The (11-20) surface of Rb4BeP2 (R-3m) (8.6 Å film) was studied in hybrid DFT (HSE06), where its calculated direct gap Eg,dir equals 0.735 eV.
Within DFT (LDA), SnTe2(110) surface (Pa-3) (10.6 Å thick) is found to have a calculated direct gap Eg,dir of 0.574 eV.
Ag2PdO2(110) surface (C2/m) (11.3 Å thick) was studied in hybrid DFT (HSE06), where its calculated direct gap Eg,dir equals 1.214 eV.
Within DFT-PBEsol, BeZnSe2(010) surface (Pmc21) (13.2 Å thick) is found to have a calculated direct gap Eg,dir of 2.369 eV.
Ca2NCl (P63/mmc) was studied in hybrid DFT (HSE06), where its calculated direct gap Eg,dir equals 3.679 eV.
Within HSE12, ordered W0.5Mo0.5SSe (Pmc21) is found to have a calculated direct gap Eg,dir of 2.030 eV and an orientationally averaged effective hole mass (harmonic average) of 0.743 m0. As measured, W0.5Mo0.5SSe (alloy, P63/mmc) has an optical gap of 1.74 eV (nanostructure, UV-Vis absorbance).
Within hybrid DFT (HSE06), the (11-20) surface of MgLa2SnO6 (R-3) (11.4 Å film) is found to have a calculated direct gap Eg,dir of 4.336 eV.
In2ZrF6 (C2/m) was studied in HSE12s, where its calculated direct gap Eg,dir equals 4.204 eV.